Calculated properties

Calculations on BaPdTeO6 (space group #149) with DFT-r2SCAN yield an ab-plane hole mass of 4.2 m_0 and a m_h* along c of 5.1 m_0.
Calculations on BaAg2SiO4 (space group #121) with DFT-r2SCAN yield an ab-plane hole mass of 0.97 m_0 and a m_h* along c of 1.8 m_0.
With r2SCAN+rVV10, we obtain for Cs2Cd2SeS2 (space group #12) a m_h* along b of 0.51 m_0 and a valence-band hole effective mass at an angle of 15° to the reciprocal axis c* of 5.9 m_0.
With DFT-r2SCAN, we obtain for GeS (space group #136) an ab-plane hole mass of 0.17 m_0 and a m_h* along c of 0.087 m_0. In experiments on GeS (orthorhombic layered, Pnma), the hole mass is 1.59 m_e (along b, 77 K, ARPES) and the hole mass is 2.44 m_e (along c, 77 K, ARPES).
Calculations on Y2ScAlO6 (space group P21/c) with DFT-r2SCAN yield a valence-band hole effective mass at an angle of 11° to the reciprocal axis c* of 0.92 m_0, a m_h* along b of 3.4 m_0 and an effective mass of holes at 11° to the a-axis of 4.4 m_0.
With r2SCAN+rVV10, we obtain for NaTlGa2Cl8 (space group #148) an ab-plane hole mass of 12 m_0 and a m_h* along c of 7.8 m_0.
With DFT-r2SCAN, we obtain for TiO(SeO4) (space group #15) a hole effective mass m_h* at 13° to the [101] axis of 3.9 m_0, a m_h* along b of 7.8 m_0 and a hole effective mass m_h* at 20° to the [10−1] axis of 34 m_0.
With r2SCAN+rVV10, we obtain for Rb2TlCd2Br7 (space group I4/mmm) an ab-plane hole mass of 2.2 m_0 and a m_h* along c of 15 m_0.
Calculations on Tl2Pb2Te3 (space group C2/m) with r2SCAN+rVV10 yield a hole effective mass m_h* at 20° to the [10−1] axis of 0.17 m_0, a m_h* along b of 0.25 m_0 and a hole effective mass m_h* at 21° to the [101] axis of 3.7 m_0.
With DFT-r2SCAN, we obtain for CsPmSiO4 (space group P21/m) a m_h* along b of 4.9 m_0 and a hole effective mass along a of 8.4 m_0.
Calculations on LiTlPtF6 (space group #163) with DFT-r2SCAN yield an ab-plane hole mass of 4.8 m_0 and a m_h* along c of 1.5 m_0.
With DFT-r2SCAN, we obtain for BaIrTeO6 (space group #149) an ab-plane hole mass of 5.1 m_0 and a m_h* along c of 10 m_0.
With r2SCAN+U, we obtain for K5FeO4 (space group #61) a hole effective mass along a of 20 m_0.
Calculations on Mg2H3F (space group #63) with DFT-r2SCAN yield a m_h* along b of 0.88 m_0, a hole effective mass along a of 1.9 m_0 and a m_h* along c of 2.5 m_0.
Calculations on RbMgNpBr6 (space group #163) with r2SCAN+rVV10 yield an ab-plane hole mass of 20 m_0.
With DFT-r2SCAN, we obtain for Ba4Ta2O9 (space group P-3c1) an ab-plane hole mass of 5.0 m_0.
Calculations on SrCuInTe3 (space group #11) with r2SCAN+rVV10 yield a m_h* along b of 0.21 m_0, an effective mass of holes at 20° to the bc-plane normal of 8.5 m_0 and a hole eff. mass (20° from c) of 34 m_0.
Calculations on Sr3CaV4O12 (space group #10) with r2SCAN+U yield a hole effective mass m_h* at 19° to the [101] axis of 2.9 m_0, a hole effective mass m_h* at 18° to the [10−1] axis of 7.3 m_0 and a m_h* along b of 8.0 m_0.
Calculations on YCuSc4S8 (space group #160) with DFT-r2SCAN yield an ab-plane hole mass of 2.4 m_0 and a m_h* along c of 5.2 m_0.
Calculations on BaZrSe3 (space group #62) with r2SCAN+rVV10 yield a hole effective mass along a of 0.36 m_0, a m_h* along b of 0.63 m_0 and a m_h* along c of 1.7 m_0.
With r2SCAN+rVV10, we obtain for CsBiSnBr6 (space group P312) an ab-plane hole mass of 6.5 m_0 and a m_h* along c of 8.1 m_0.
Calculations on RbLiBrCl (space group #63) with r2SCAN+rVV10 yield a m_h* along c of 1.2 m_0, a m_h* along b of 3.4 m_0 and a hole effective mass along a of 4.7 m_0.
Calculations on RbCoF3 (space group #63) with r2SCAN+U yield a m_h* along c of 40 m_0.
Calculations on ZnIn2CrO6 (space group #1) with r2SCAN+U yield a hole effective mass m_h* at 18° to the [110] axis of 3.1 m_0, a hole effective mass m_h* at 3° to the [1−1−1] axis of 4.6 m_0 and a hole effective mass m_h* at 22° to the [101] axis of 7.6 m_0.
With r2SCAN+rVV10, we obtain for BaAg2GeSeS3 (space group P1) a valence-band hole effective mass at an angle of 22° to the reciprocal axis c* of 0.36 m_0, a hole effective mass m_h* at 23° to the [1−10] axis of 0.41 m_0 and a hole effective mass m_h* at 12° to the [110] axis of 0.74 m_0.
Calculations on CsTiSe2 (space group #15) with r2SCAN+rVV10 yield a m_h* along c of 2.2 m_0.
Calculations on C2H7O2N3 (space group P-1) with r2SCAN+rVV10 yield an effective mass of holes at 13° to the bc-plane normal of 2.4 m_0, a hole effective mass m_h* at 14° to the [1−1−1] axis of 4.6 m_0 and a hole effective mass m_h* at 10° to the [01−1] axis of 14 m_0.
Calculations on LaNbO4 (space group I41/amd) with DFT-r2SCAN yield an ab-plane hole mass of 1.9 m_0 and a m_h* along c of 3.1 m_0.
Calculations on BaFeCd2H8 (space group #164) with DFT-r2SCAN yield an ab-plane hole mass of 6.9 m_0 and a m_h* along c of 6.5 m_0.
Calculations on SrCa2Po3 (space group Immm) with r2SCAN+rVV10 yield a m_h* along b of 0.51 m_0, a hole effective mass along a of 0.58 m_0 and a m_h* along c of 0.58 m_0.
With DFT-r2SCAN, we obtain for Pb5Zr3Ti2O15 (space group Cm) an effective mass of holes at 12° to the a-axis of 0.52 m_0, a m_h* along b of 1.1 m_0 and a valence-band hole effective mass at an angle of 12° to the reciprocal axis c* of 1.1 m_0.
Calculations on NiAl2O4 (space group #8) with r2SCAN+U yield a m_h* along b of 16 m_0 and a hole effective mass along a of 43 m_0.